Calculated properties

r2SCAN gives a neutral O interstitial in MgCd3Te4 (space group I-42m) (40-atom cell, from the pure elements) a defect formation energy of -0.82 eV. r2SCAN-L predicts that the (100) surface of CaPd2Sn (space group Pmmn) (11.4 Å film) (remark: doubtful: it includes the strain energy of another functional's geometry) has a surface energy of 0.91 J/m². HISS+SOC predicts that ilmenite-type calcium tin oxide has a calculated band gap of 5.82 eV. Measurements on it find a band gap of 4.4 eV (powder, optical absorption). HSE06 gives a neutral Rh vacancy in Rh2ZnIn5 (space group P42/m) (32-atom cell, from the pure elements) (remark: doubtful: it includes the strain energy of another functional's geometry) a defect formation energy of 2.34 eV. HSE06 gives the (010) surface plane of Ga2InPSb2 (space group Cm) (4.2 Å thick film) a calculated smallest direct gap of 2.047 eV. PET-MAD-S 1.6 (machine-learned potential) predicts that Si substituting for Ge in chalcopyrite ZnGeAs2 (space group I-42d) (1 in 10) has a substitution energy of -0.21 eV. PBEsol gives the (110) surface plane of Ga2Ni5Pt2 (space group C2/m) (6.8 Å thick film) a surface energy of 2.32 J/m². LDA gives the (100) surface plane of Ni2Si (dinickel silicide) (space group P4/nmm) (5.1 Å thick film) (remark: doubtful: it includes the strain energy of another functional's geometry) a surface energy of 2.28 J/m². LDA predicts that a neutral Al-on-P antisite defect (AlP) (4-fold site) in AlNi4La2P3 (space group P-4m2) (30-atom host supercell) has a density of states within about 0.4 eV of the Fermi level of 0.585 states/eV per atom. r2SCAN predicts that the (10-10) surface of Sc3Ru2NiSn3 (space group P-62m) (6.4 Å film) has a density of states within about 0.2 eV of the Fermi level of 0.915 states/eV per atom. MS-B86bl gives AlRh4Mg2Si (space group P4/mmm) (remark: doubtful: it includes the strain energy of another functional's geometry) an energy of mixing from MgRh2Si and MgRh2Al in the Fm-3m structure of -37.60 meV/atom. r2SCAN+SOC predicts that a neutral vacancy on the Mo sublattice (VMo) (next to 8 Ge and 2 Si) in ordered MoSi0.5Ge1.5 (space group Cm) (36 atoms per supercell, pure elements as reference) (remark: doubtful: it includes the strain energy of another functional's geometry) has a defect formation energy of 2.72 eV.